Calculated properties

Within HSE06, MgIrB (P6222) is found to have a calculated bandgap energy of 0.00 eV. W8Al (I4/mmm) was studied in r2SCAN, where its calculated bandgap energy equals 0.00 eV. Within HSE06, K2Ba5F12 (P1) is found to have a calculated bandgap energy of 7.87 eV. Hg8Ir8O27 (P-4m2) was studied in r2SCAN, where its theoretical density equals 11.23 g/cc, its energy relative to the most stable decomposition products equals 12 meV per atom, its cohesive energy Ec equals 3.90 eV atom⁻¹ and its total density of states (TDOS) at EF equals 0.35 per eV per atom. Ba2MnO3 (Pnma) was studied in r2SCAN, where its mean atomic volume equals 17.5 A^3/atom. Experiment gives Ba2MnO3 (Cc) a volume of 17.88 Å³/atom (diffraction). A (110) slab of chalcopyrite AgInTe2 was studied in r2SCAN, where its ionization energy equals 5.37 eV. CuAl5TeS7 (P-3m1) was studied in HSE06, where its calculated minimum vertical gap between the valence and conduction bands equals 2.42 eV and its calculated band gap with SOC equals 2.40 eV. Ag3BiAl4O12 (Im-3) was studied in r2SCAN, where its mean atomic volume equals 9.9 A^3/atom. SrLa3Al4O12 (P4/mmm) was studied in r2SCAN, where its shear modulus of elasticity equals 112 GPa and its tensile modulus equals 284 GPa. Y2IrO6 (P21/c) was studied in r2SCAN, where its formation energy from the elements equals -2.47 eV atom⁻¹. NaMg6AlGe3O13(OH)F (P-1) was studied in HSE06, where its calculated minimum vertical gap between the valence and conduction bands equals 4.86 eV. Within r2SCAN, α-SnS (Pnma) is found to have a theoretical density of 4.90 g/cc, an energy relative to the most stable decomposition products of 11 meV per atom and a cohesive energy Ec of 3.58 eV atom⁻¹. When SnS (Pnma) is measured, the density is 5.22 g/cm³ (orthorhombic, 298 K) and the cohesive energy is 682 kJ/mol, or 3.53 eV per atom (heats of formation).